DFT results

Compound	Space group	System	Functional	Remark	Result	observed
Ca4IrO6	R-3c	Mn substituting for Ir (Mn_Ir), 1-in-4 replacement	DFT-PBEsol	-	substitutional energy -3.26 eV	-
MgCr2Te4	I41/amd	Zn substituting for Cr, 1 in 8	B3PW91	-	calculated width of the largest electronic gap close to E_F 0.635 eV; calculated ε(lowest unoccupied) − ε(highest occupied) 0.000 eV; total magnetization of the cell 20 Bohr magnetons; maximum spin magnetic moment on a single atom 3.267 Bohr magnetons	-
MnFePtNi3	P4mm	-	SOGGA	-	magnetic moment per atom 1.37 Bohr magnetons per atom	-
CdHgSSe(100)	Pmn2_1	film thickness 10.6 Å	DFT-PBEsol	-	surface energy per unit area 0.25 J m-2	-
Ni2Al5	C2/c	(001) surface, 13.2 Å film	DFT-HSE06	-	vacuum work function 4.45 eV	-
CoNiSi(001)	Pnma	film thickness 14.0 Å	DFT (LDA)	doubtful: it includes the strain energy of another functional's geometry	surface energy per unit area 2.78 J m-2	-
Sc2ZrTi3Mn2P4	Cm	-	r²SCAN+rVV10	doubtful: it includes the strain energy of another functional's geometry	E_form -1.08 eV/atom	-
CsRb4F5(100)	C2/m	film thickness 17.4 Å	DFT-r2SCAN	-	E_vac − E_VBM 5.42 eV	-
W2AlGaSe8	Cm	-	DFT (LDA)	-	E_form -0.41 eV/atom	-
Sc3GeS2	P-3m1	-	DFT (LDA)	-	mean density of states in a window of roughly ±0.4 eV centred on E_F 0.452 states/eV per atom	-
ScCrAs2(11-20)	R-3m	film thickness 3.8 Å	DFT (LDA)	-	magnetic moment per atom 0.72 Bohr magnetons per atom	-
NiIn3	P4_2/mnm	-	SevenNet-0 (machine-learned potential)	-	atomic volume 21.7 Å³ per atom	-
Cs2CdI4	P2_1/m	Al substituting for Cd (Al_Cd), 1-in-4 replacement	DD-RSH-CAM	-	calculated ε(lowest unoccupied) − ε(highest occupied) 2.582 eV; total magnetization of the cell 1 Bohr magnetons; maximum spin magnetic moment on a single atom 0.249 Bohr magnetons	-
Fe3Ga	Pm-3n	-	DFT-PBEsol	-	mean density of states in a window of roughly ±0.4 eV centred on E_F 0.734 states/eV per atom; spin polarization near the Fermi level -5.25 %; maximum spin magnetic moment on a single atom 2.223 Bohr magnetons	Fe3Ga (Fm-3m): ordered moment 1.7 μB (for Fe)
pyrite-type PdSe2	-	Cr substituting for Pd (Cr_Pd), 1-in-8 replacement	DFT-r2SCAN	-	substitutional energy -0.65 eV	-
BaMgCuAs2	I-4m2	-	BLYP	-	mean density of states in a window of roughly ±0.4 eV centred on E_F 0.482 states/eV per atom	-